Nb6IrAl (Pm-3); PET-OMat-S (machine-learned potential); longitudinal speed of sound in a polycrystal: 5.529 km/s; transverse speed of sound in a polycrystal: 2.919 km/s; elastic Debye temperature: 374.2 K
Zn2Y (P6/mmm); PBEsol; formation energy: -0.40 eV/atom [measured: Zn2Y (Imma): formation enthalpy -143.8 kJ/mol (powder, 298 K, zinc vapour pressure by dew point)]
discandium trisulfide (Sc2S3) (C2/c); PBEsol; elastic Debye temperature: 452.4 K
VIr (P2_1/m), lattice fixed to that of NbIr; PBEsol (remark: doubtful); resistivity at 300 K: 91.5 μΩ cm
BaZnAlSi2 (I-4m2); HSE03; density of states within about 0.2 eV of the Fermi level: 0.352 states/eV per atom
Y3AlN (Pm-3m), (111) in-plane biaxial strain of -0.8%; r2SCAN; volume: 21.4 Å³/atom
CaPdCu4 (F-43m), lattice fixed to that of CaPdAg4; r2SCAN; density of states within about 0.2 eV of the Fermi level: 0.336 states/eV per atom
ScIr2Al3 (P6/mmm); HSEsol; calculated band gap: 0.00 eV